compound & symmetry & system & functional & remark & result & lab value \\
\hline
GeSiP2O & Cc & - & SevenNet-l3i5 (machine-learned potential) & - & min. optical phonon freq. at Γ (imag. as negative) 84.07 cm^-1 & - \\
ordered LiTa0.5Nb0.5O3 & R-3 & -3.6% uniaxial strain parallel to [0001] & HSE06@PBE & - & computed Eg (direct) 4.775 eV & - \\
VZrN2 & P-6m2 & - & PBEsol & - & calculated density 7.054 g/cm^3; mean distance to the closest neighbouring atom 2.126 Å; lattice parameter a 2.949 Å; cell parameter along the c axis 5.317 Å; average distance from the V site to its 6 nearest neighbors 2.090 Å & - \\
PtSeTe & P3m1 & (10-10) biaxial strain, ε = -2.4% & rev-vdW-DF2 & - & cell parameter along the c axis 4.924 Å; calculated density 10.14 g/cm^3; mean distance to the closest neighbouring atom 2.608 Å; shortest Se–neighbor distance in the first coordination shell 2.585 Å; longest Se–neighbour distance in the first coordination sphere 2.615 Å; out-of-plane strain normal to (10-10) 1.797 % & - \\
ZrNF (zirconium nitride fluoride) & P-43m & - & SevenNet-0 (machine-learned potential) & - & heat of formation -2.4 eV/atom & - \\
NaBiF4 (sodium bismuth tetrafluoride) & R-3m & - & PBE & - & computed energy gap 4.5 eV & - \\
TiNbAl6 & C2/m & at 8 GPa & vdW-DF & - & mean density of states in a window of roughly ±0.2 eV centred on EF 0.330 states/eV per atom & - \\
Hf8C3N3 & C2/m & +2% biaxial strain in the (001) plane & PET-OMAD-S (machine-learned potential) & - & volume per atom 14 Å3/atom & - \\
In4NAs3 & R3m & +2.4% biaxial strain in the (10-10) plane & LDA & - & cell parameter along the c axis 41.28 Å; calculated density 5.881 g/cm^3; mean distance to the closest neighbouring atom 2.436 Å; shortest N–neighbor distance in the first coordination shell 2.153 Å; longest N–neighbour distance in the first coordination sphere 2.446 Å; out-of-plane strain normal to (10-10) -2.209 % & - \\
ordered Cd0.5Hg0.5Se & P3m1 & (0001) biaxial strain, ε = -0.5% & r²SCAN+D4 & doubtful: the gap is so narrow that the bands may be crossed or inverted & computed Eg (direct) 0.095 eV & - \\
SnCuO2 & - & free-standing 2D crystal, under an in-plane biaxial strain of +1.5% & PBEsol & - & mean distance to the closest neighbouring atom 2.019 Å; vertical height h between the lowest and highest atoms 1.473 Å; shortest Cu–neighbor distance in the first coordination shell 1.944 Å; longest Cu–neighbour distance in the first coordination sphere 1.944 Å & - \\
Bi2RuFeO6 & R3 & -0.8% uniaxial strain along [0001] & PBE & - & lattice parameter a 5.671 Å; cell parameter along the c axis 13.78 Å; calculated density 8.707 g/cm^3; mean distance to the closest neighbouring atom 2.089 Å; shortest Ru–neighbor distance in the first coordination shell 2.048 Å; longest Ru–neighbour distance in the first coordination sphere 2.057 Å & - \\
SnPbCs2I6 & P4/mmm & - & PET-MAD-S 1.6 (machine-learned potential) & - & elastic stiffness constant C44 4.19 GPa & - \\
fcc copper & - & - & LDA & - & bulk modulus B 179 GPa & bulk modulus 140 GPa (cold-drawn) \\
E-phase NiTiSi & - & - & PBEsol & - & lattice parameter a 6.093 Å; lattice constant b 3.626 Å; cell parameter along the c axis 6.953 Å; calculated density 5.822 g/cm^3; mean distance to the closest neighbouring atom 2.375 Å & a = 6.148, b = 3.67, c = 7.017 Å (diffraction, on the paper's own axes) \\
CsCl-type CsAu & Pm-3m & -1% uniaxial strain along [110] & PBE+SOC & - & computed energy gap 1.1 eV & unstrained CsAu (Pm-3m): optical gap 2.6 eV (optical absorption) \\
ReWV2Zr2 & C2/m & +1.5% [010]/[100] shear strain & PET-OMAD-S (machine-learned potential) & - & E_strain 0.521 meV atom⁻¹; shear stress σs 0.682 GPa & - \\
ordered In0.5Ga0.25Al0.25As & Pmm2 & +1.2% [100]/[001] shear strain & PBE & - & mean distance to the closest neighbouring atom 2.541 Å; shortest Ga–neighbor distance in the first coordination shell 2.515 Å; longest Ga–neighbour distance in the first coordination sphere 2.529 Å & - \\
Ga2Ca & P6/mmm & P-3m1 starting geometry & PBEsol & - & volume per atom 21 Å3/atom & - \\
TiZrHfN3 & I4mm & - & PBEsol & - & volume per atom 11 Å3/atom & - \\
ZrSnS4 & P-4m2 & at 4 GPa & PBEsol & - & computed energy gap 0.0 eV & - \\
CrZr2B2 & P4/mbm & (001) biaxial strain, ε = +1% & PBEsol & not the ground state & computed energy gap 0.0 eV & - \\
LiBO2 & I-42d & -0.5% uniaxial strain along [001] & PBE+D3(BJ) & - & volume per atom 7 Å3/atom & unstrained LiBO2 (P21/c): volume 9.26 Å³/atom (diffraction) \\
ordered BeZn0.5Cd1.5Se3 & P1 & - & SevenNet-0+D3(BJ) (machine-learned potential) & - & bulk modulus B 59 GPa & - \\